First-principles data

| Formula | Space group | System | Theory | Remark | Result | experiment |
|---|---|---|---|---|---|---|
| Ni2B | I4/mcm | (101) surface, 4.8 Å film | vdW-DF-cx | doubtful: it includes the strain energy of another functional's geometry | surface energy 2.8 J m-2 | - |
| CdMg₂O₄Zn | R3̄m | - | PBE+D3(BJ) | doubtful | hole effective mass (harmonic mean over directions) 1.159 m₀ | - |
| BiPPd₂Sr | I4mm | (110) facet, 4.4 Å thick film | DFT (PBEsol) | - | surface energy 0.7 J m-2 | - |
| ordered W₀.₇₅Mo₀.₂₅S₂ | Imm2 | neutral sulfur monovacancy (V_{S}) (site 3 of 4), 24 atoms/cell | PBE0@PBE | - | theoretical largest eigenvalue gap in the neighborhood of the Fermi level 1.612 eV; theoretical occupied-unoccupied gap 1.612 eV | W0.75Mo0.25S2 (alloy, P63/mmc): band gap 2.27 eV (1 layer, 300 K, scanning tunnelling spectroscopy) |
| AuGe₂InN₄ | I4̄ | - | PBE+D3(BJ) | - | density of states N(E) averaged over approximately EF ± 0.4 eV 0.060 states/eV per atom | - |
| ZrTi2Cr2N5 | R3m | - | DFT (PBEsol) | - | density of states N(E) averaged over approximately EF ± 0.4 eV 0.463 states/eV per atom; near-EF spin polarization 19.74 %; largest atomic spin magnetic moment 1.971 Bohr magnetons | - |
| ScAlN2 | C2/m | - | r²SCAN+D3(BJ)-ATM | - | theoretical largest eigenvalue gap in the neighborhood of the Fermi level 1.160 eV; theoretical occupied-unoccupied gap 1.160 eV | - |
| SnSi5C6 | Cm | neutral C-on-Si antisite (site 5 of 5), 24-atom cell | PBE0@PBE | - | theoretical largest eigenvalue gap in the neighborhood of the Fermi level 2.189 eV; theoretical occupied-unoccupied gap 2.189 eV | - |
| Se₂SnZn | R3m | - | DFT-LDA | - | shear modulus (VRH average) 17.25 GPa; isotropic Young's modulus in the Voigt–Reuss–Hill (VRH) scheme 43.90 GPa; elastic stiffness constant C11 78.69 GPa; elastic stiffness constant C12 26.95 GPa; elastic stiffness constant C13 14.45 GPa | - |
| theta-tantalum nitride | - | (112̄0) facet, 5.9 Å thick film | DFT (PBE) | - | work function φ 4.4 eV | TaN (phase not stated): work function 4.3 eV (film, approximate, gate metal) |
| Ni2Cu3 | I4/mmm | (110) surface, 5.3 Å film | r2SCAN meta-GGA | doubtful: it includes the strain energy of another functional's geometry | surface energy 2.1 J m-2 | - |
| FeB-type zirconium monosilicide | - | - | DFT (PBE) | - | cell parameter a 7.015 Å; unit-cell parameter b 3.804 Å; unit-cell edge length c 5.321 Å | a = 6.968, b = 3.778, c = 5.291 Å (diffraction, on the paper's own axes) |
| WMoS4 | R3m | P substituting for S (site 4 of 4), 1 in 16 | PBE+D3(BJ) | - | ΔE_sub 1.7 eV | - |
| layered perovskite KLaO₄Ti | - | (100) facet, 7.6 Å thick film | DFT (PBEsol) | - | E_vac − E_VBM 4.6 eV | - |
| beta-tungsten diphosphide | - | (010) facet, 22.4 Å thick film | PET-OMAD-S (machine-learned potential) | - | surface energy 1.5 J m-2 | - |
| Hf₂Mn | Fd3̄m | cobalt on the manganese site (Co_{Mn}), substituted fraction x = 1/8 | DFT-LDA | - | density of states N(E) averaged over approximately EF ± 0.4 eV 0.938 states/eV per atom | - |